Calculated properties

Compound  Space group  System  Method  Remark  Result  experiment
WTiCSi  Pmm2  -  r2SCAN  -  formation energy -0.2 eV/atom  -
zinc-blende magnesium selenide  -  -  HSE06@PBE  -  computed band gap 3.6 eV  band gap = 4.0 eV (zincblende)
alpha-aluminum  -  -0.5% biaxial strain in the (110) plane  PBEsol  doubtful: the k-mesh, or the interpolation on it, may be too coarse  electrical resistivity at 300 K 2 μΩ·cm  unstrained Al (Fm-3m): resistivity = 2.65 μΩ cm (polycrystal, 293 K, handbook value)
NaZnAs  P4/nmm  -  PBEsol  -  elastic stiffness coefficient c33 67.88 GPa; elastic stiffness coefficient c44 21.52 GPa; Poisson's ratio (Hill) 0.267; longitudinal sound speed in the polycrystalline material 4.046 km/s; v_t (polycrystal) 2.282 km/s; Debye temperature from elastic constants 278.6 K  -